Computed values

ordered InP0.5Sb0.5 [R3m] | N12 (remark: without LO-TO splitting) | highest optical phonon frequency at Γ: 313 cm⁻¹
Ta2FeCoPt4 [Cmmm], fixed Ta2FeCoNi4 cell | EAM (force field) (remark: without LO-TO splitting) | highest optical phonon frequency at Γ: 307 cm⁻¹
Li2YAlSeS3 [Pm] | r2SCAN (remark: without LO-TO splitting) | highest optical phonon frequency at Γ: 376 cm⁻¹
InGa2AlSb4 [C2/m] | r2SCAN (remark: without LO-TO splitting) | highest optical phonon frequency at Γ: 215 cm⁻¹
Sc2GeSe [R-3m] | PBEsol (remark: without LO-TO splitting) | highest optical phonon frequency at Γ: 259 cm⁻¹
chalcostibite CuSbS2 [Pnma] | r2SCAN (remark: without LO-TO splitting) | highest optical phonon frequency at Γ: 341 cm⁻¹ [expt.: CuSbS2 (chalcostibite, Pnma): highest zone-centre phonon 335 cm⁻¹ (film, Raman)]
Ca2TaO4 [I4/mmm], 2 GPa | MACE-MPA-0 (machine-learned potential) (remark: without LO-TO splitting) | highest optical phonon frequency at Γ: 671 cm⁻¹
Ta4Mo [I4/m] | EAM (force field) (remark: without LO-TO splitting) | highest optical phonon frequency at Γ: 187 cm⁻¹
Cs2SnCl5I [I4mm] | PBEsol (remark: without LO-TO splitting) | highest optical phonon frequency at Γ: 290 cm⁻¹
Ga2AlNAs2 [I-4m2], at 10 GPa | r2SCAN (remark: without LO-TO splitting) | highest optical phonon frequency at Γ: 515 cm⁻¹
InAlPAs [R3m] | PBEsol (remark: without LO-TO splitting) | highest optical phonon frequency at Γ: 429 cm⁻¹
palmierite-type Ba3Nb2O8, (10-10) biaxial strain, ε = -3% | PBEsol (remark: without LO-TO splitting) | highest optical phonon frequency at Γ: 874 cm⁻¹
K2SnHfSe4 [P2/m] | PET-MAD-S 1.6 (machine-learned potential) (remark: without LO-TO splitting) | highest optical phonon frequency at Γ: 190 cm⁻¹
TeO3 [R-3c], at 4 GPa | PET-OMAD-S (machine-learned potential) (remark: without LO-TO splitting) | highest optical phonon frequency at Γ: 752 cm⁻¹
InGa3AlN5 [R3m], (0001) biaxial strain, ε = -0.8% | r2SCAN (remark: without LO-TO splitting) | highest optical phonon frequency at Γ: 792 cm⁻¹
L12 PtNi3 [Pm-3m], (110) biaxial strain, ε = -1% | PBEsol (remark: without LO-TO splitting) | highest optical phonon frequency at Γ: 277 cm⁻¹